First-principles data

Crystal & Space group & System & Method & Remark & Result & measured \\
\hline
Sc3AlO6 & R-3 & - & r2SCAN+D3(BJ) & - & static ε_r 12.9 & - \\
InAl2As3 & Imm2 & -3.6% biaxial strain in the (001) plane, other dimensions held & GFN1-xTB (tight binding) & without LO-TO splitting & highest optical phonon frequency at Γ 446 cm⁻¹ & - \\
Y2CoPdC & P4/mmm & - & HSE06 hybrid DFT & - & heat of formation -0.52 eV atom⁻¹ & - \\
GaBNAs & Pmc21 & - & HSE12 & - & theoretical bandgap 0.87 eV & - \\
Au5Se & P-62m & - & MS2 & doubtful: it includes the strain energy of another functional's geometry & heat of formation 0.16 eV atom⁻¹ & - \\
scandium aluminate & No. 11 & +3% biaxial strain in the (100) plane & DFT (PBEsol) & - & mean atomic volume 12.1 Å³ per atom & unstrained ScAlO3 (Pnma): volume 9.30 Å³/atom (diffraction) \\
Sc₃GeTe₂ & No. 164 & on the lattice of Y3GeTe2 & HSE06 hybrid DFT & - & theoretical bandgap 0.00 eV & - \\
Al₃AsTe₂ & No. 12 & - & BEEF-vdW & - & density of states N(E) averaged over approximately E_F ± 0.4 eV 0.272 states/eV per atom & - \\
TaNbMo2 & F-43m & - & RPA@r2SCAN & - & E − E(P4/mmm) 68.08 meV/atom & - \\
BaPbSn₂F₈ & No. 44 & - & DFT (PBEsol) & - & static ε_r 19.5 & - \\
As3S3O2 & I4/mmm & - & MACE-MPA-0+D3(BJ) (machine-learned potential) & - & heat of formation -0.46 eV atom⁻¹ & - \\
HfZrCuZn & No. 99 & - & DFT (PBEsol) & - & c13 116.5 GPa; c33 146.9 GPa; c44 55.40 GPa; unscreened plasma energy averaged over polarisation directions 3.866 eV; ħω_p,ab 3.802 eV; ħω_p,c 3.991 eV & - \\
Sr₂MnO₃ & No. 71 & - & PBEsol+U+SOC & - & density of states N(E) averaged over approximately E_F ± 0.2 eV 0.110 states/eV per atom; largest on-site spin moment 3.703 μ_B; max. abs. orbital moment on a single atom 0.005 μ_B & - \\
MgHfPd & P4/nmm & - & HSE06 hybrid DFT & - & theoretical bandgap 0.00 eV & - \\
Ge₃S₄Se₂ & No. 156 & - & rVV10 & - & mean atomic volume 21.5 Å³ per atom & - \\
Zn5Cu4 & I4/mmm & at 12 GPa & SevenNet-l3i5 (machine-learned potential) & doubtful: it relaxed to a cell whose proportions differ from the given one's by over 8%; without LO-TO splitting & highest optical phonon frequency at Γ 231 cm⁻¹ & - \\